Within PBEsol, a neutral N vacancy (next to 3 Hf and 3 Ti) in trigonal HfZrTiN₃ (P3m1, no. 156) (24-atom simulation cell, with respect to the elemental phases) is found to have an energy of formation of 3.33 eV. Zn substituting for Al (site 2 of 2) in Cu15Al4 (P4/mmm) (25% Zn) was studied in optB88-vdW, where its DOS near E_F (about ±0.4 eV) equals 0.303 states/eV per atom. Neutral antisite Se on the Te sublattice in trigonal ordered MoS₀.₅SeTe₀.₅ (P3m1, no. 156) (24-atom simulation cell, with respect to the elemental phases) was studied in optB86b-vdW (remark: doubtful: it includes the strain energy of another functional's geometry), where its energy of formation equals -0.91 eV. Experiment gives NiO (Fm-3m) a volume of 9.08 Å³/atom (diffraction). Within PBE, NiO (Fm-3m) (remark: not the ground state) is found to have an atomic volume of 9.3 A^3/atom.